Calculations on BaTh10MgP12 (No. 194) with r²SCAN yield an incompressibility of 98 GPa.
In the lab, LiF (Fm-3m) shows a bulk modulus of 70.4 GPa (298 K, ultrasonic pulse superposition). With r²SCAN, we obtain for wurtzite LiF an incompressibility of 58 GPa.
Calculations on Ga4Al2SbAs5 (No. 156) with r2SCAN+rVV10 yield an incompressibility of 71 GPa.
Calculations on KEuCo4P4 (No. 65) with r²SCAN yield an incompressibility of 70 GPa.
Calculations on ThSn2O4 (I4/mmm) with r2SCAN+rVV10 yield an incompressibility of 64 GPa.
Calculations on Co15AuGa16 (No. 225) with r²SCAN yield an incompressibility of 178 GPa.
Calculations on K3In2AlTe6 (No. 140) with r2SCAN+rVV10 yield an incompressibility of 22 GPa.
Calculations on Mg4CdZnTe2Se4 (No. 4) with r2SCAN+rVV10 yield an incompressibility of 49 GPa.
Calculations on La3Ru4Ge4 (No. 139) with r²SCAN yield an incompressibility of 85 GPa.
When GeO2 (P42/mnm) is measured, the bulk modulus is 265 GPa (rutile, single crystal, isothermal, K' assumed 4, diamond anvil cell XRD). With r²SCAN, we obtain for argutite (GeO2) an incompressibility of 252 GPa.
Calculations on Ni3SnGe2 (Immm) with r²SCAN yield an incompressibility of 145 GPa.
With r²SCAN, we obtain for Pt8Ag (P-31m) an incompressibility of 250 GPa.
With r²SCAN, we obtain for CsMg2(BF4)5 (No. 12) an incompressibility of 23 GPa.
Calculations on Ni10Pd6B (No. 229) with r²SCAN yield an incompressibility of 188 GPa.
With r2SCAN+rVV10, we obtain for Ba2FeS4 (No. 11) an incompressibility of 37 GPa.
With r²SCAN, we obtain for ordered MgSn0.25Ge2.75Se6 (No. 149) an incompressibility of 25 GPa.